Computed values

formula	space group	system	observed	theory	remark	result
MgO<sub>4</sub>Zn<sub>3</sub>	Cm, #8	(010) facet, 4.9 Å thick	-	r²SCAN	-	E<sub>vac</sub> − E<sub>CBM</sub> 3.63 eV
NiPd	Pmmn, #59	(100) facet, 9.4 Å thick	-	EAM (force field)	-	E<sub>surf</sub> 1.81 J m⁻²
MoNbS<sub>6</sub>W	Cm, #8	free-standing 2D crystal, number of layers: 1	-	PBEsol	-	N(E) within ~0.2 eV of E<sub>F</sub> 0.370 states/eV per atom
GaInN<sub>2</sub>	P3m1, #156	v<sub>Ga</sub><sup>0</sup> (site 1 of 2), 32-atom supercell	In0.5Ga0.5N (alloy, wurtzite, P63mc): band gap = 1.75 eV (film, 295 K, optical absorption)	HSE06+D3(BJ)	doubtful	calculated largest spacing between adjacent energy levels near the Fermi level 0.933 eV
Ge<sub>5</sub>Si<sub>3</sub>	Pmm2, #25	v<sub>Ge</sub><sup>0</sup> (site 3 of 4), Ge-rich limit, 32-atom supercell under +0.75% (100) biaxial strain ({110} of the parent cubic lattice)	-	PET-OMAD-S (machine-learned potential)	-	formation enthalpy 2.81 eV
BiN<sub>4</sub>SbZn<sub>2</sub>	I-4m2, #119	-	-	PBEsol	-	calculated density 8.822 g/cc; mean nearest-neighbor separation 2.255 Å; cell length a 4.577 Å; lattice parameter c 9.300 Å; mean bond length at the Zn site for 6-fold coordination 2.297 Å
CdSnSb2	R3m	-	-	PET-OMat-S (machine-learned potential)	-	C<sub>44</sub> 9.62 GPa
Mg<sub>2</sub>N<sub>4</sub>SiSn	I-4, #82	-	-	PBEsol	-	lowest zone-centre optic mode frequency (negative when imaginary) 225.7 cm^-1; mean electronic dielectric constant ε<sub>∞</sub> 5.222
C<sub>3</sub>Ge<sub>2</sub>Si<sub>5</sub>	I-4m2, #119	N<sub>C</sub> (site 1 of 2), N doping level: 16.7%	-	PBEsol	-	N(E) within ~0.4 eV of E<sub>F</sub> 0.227 states/eV per atom
Ti2CSi	P21/m	-	-	PBE	-	ΔH<sub>f</sub> -0.73 eV per atom
As<sub>2</sub>Ga<sub>3</sub>P	I-4m2, #119	(100) facet, 8.0 Å thick	-	PBE	-	E<sub>surf</sub> 0.61 J m⁻²
K<sub>2</sub>WCl<sub>6</sub> (potassium hexachlorotungstate(IV))	Fm-3m, #225	Cs<sub>K</sub>, 1 of 8 replaced	-	PBE	-	cell length a 10.06 Å; average bond length at the dopant site (12 nearest neighbors) 3.637 Å; atomic volume change ΔΩ/Ω<sub>0</sub> 2.107 %
zinc-blende boron phosphide	-	-	volume = 11.68 Å³/atom (diffraction)	PET-OMAD-S (machine-learned potential)	-	atomic volume 11.5 Å^3/atom
θ-alumina	-	Li<sub>i</sub><sup>0</sup>, aluminum-rich, 30 atoms/cell	-	PBE	-	formation enthalpy 3.16 eV
AlN<sub>3</sub>ScY	C2/m, #12	(100) facet, 4.8 Å thick	-	PBE	-	WF 3.26 eV
yellow thallium iodide	-	free-standing 2D crystal, 3 layers thick	TlI (Cmcm): ionisation energy = 5.6 eV (photoelectric emission)	LDA	-	ionization potential (IP) 5.34 eV
Hf<sub>2</sub>NiRu	Fm-3m, #225	(110) facet, 11.4 Å thick	-	SevenNet-l3i5 (machine-learned potential)	-	E<sub>surf</sub> 1.15 J m⁻²
PbGeAs2	Cm	-	-	PBE+D3(BJ)	-	atomic volume 25.3 Å^3/atom
MgZn2O3	Imm2	(010) surface, 9.8 Å film	-	HSE06@PBE	-	ionization potential (IP) 7.63 eV
anatase TiO2	I41/amd	(110) surface, 9.3 Å film	TiO2 (anatase, I41/amd): mean surface energy = 0.74 J/m² (anhydrous surface)	Buckingham (force field)	-	E<sub>surf</sub> 2.20 J m⁻²
Fe2CoNi	Imm2	(100) surface, 3.7 Å film	-	r²SCAN	-	N(E) within ~0.2 eV of E<sub>F</sub> 0.670 states/eV per atom; spin polarisation of the electronic states near the Fermi level -68.28 %; largest local spin magnetic moment μ<sub>spin</sub> 3.143 Bohr magnetons
In<sub>2</sub>P<sub>6</sub>Sc<sub>3</sub>Y	C2/m, #12	-	-	PBEsol	-	N(E) within ~0.4 eV of E<sub>F</sub> 0.214 states/eV per atom
AuCuSn2	P-6m2	-	-	PET-OMat-S (machine-learned potential)	-	C<sub>44</sub> 28.36 GPa
SnSSe	Cm	Bi substituting for Sn (next to 3 S and 3 Se), 12.5% Bi	-	LDA	doubtful	total spin magnetic moment of the cell 0.466 Bohr magnetons; largest local spin magnetic moment μ<sub>spin</sub> 0.083 Bohr magnetons
SrSi<sub>2</sub> (strontium disilicide)	R-3m, #166	(11-20) facet, 7.8 Å thick	-	r2SCAN+D3(BJ)	-	N(E) within ~0.2 eV of E<sub>F</sub> 0.446 states/eV per atom
Zn2Cd3S4Te	I-4m2	neutral Zn vacancy, 30-atom cell, from the pure elements	-	PET-OMat-S (machine-learned potential)	-	formation enthalpy 3.07 eV
CMo<sub>2</sub>NTa<sub>2</sub>	I-4m2, #119	-	-	PBEsol	-	cell length a 4.334 Å; lattice parameter c 8.026 Å; calculated density 12.77 g/cc; mean nearest-neighbor separation 2.092 Å; closest atom–atom distance 2.091 Å
BiVO<sub>4</sub> (bismuth vanadate)	P4/nbm, #125	-	BiVO4 (C2/c): bulk modulus = 150 GPa	PET-OMAD-S (machine-learned potential)	-	compression modulus 128 GPa
InP (indium phosphide)	-	(110)-oriented film, roughly 12 Å in thickness, outermost P sites occupied by N	-	LDA	-	E<sub>vac</sub> − E<sub>CBM</sub> 4.81 eV
BiSeI (bismuth selenoiodide)	Pnma, #62	(010) facet, 4.2 Å thick	bulk BiSeI (Pnma): band gap = 1.31 eV (single crystal, optical measurement)	HSEsol	-	calculated E<sub>gap</sub> 2.75 eV
MoNbRu<sub>6</sub>	P4/mmm, #123	with +2% equibiaxial strain applied parallel to (001)	-	PBE	-	N(E) within ~0.4 eV of E<sub>F</sub> 1.070 states/eV per atom
zinc-blende HgSe	F-43m	-	bulk modulus = 48.3 GPa	PBEsol	-	compression modulus 52 GPa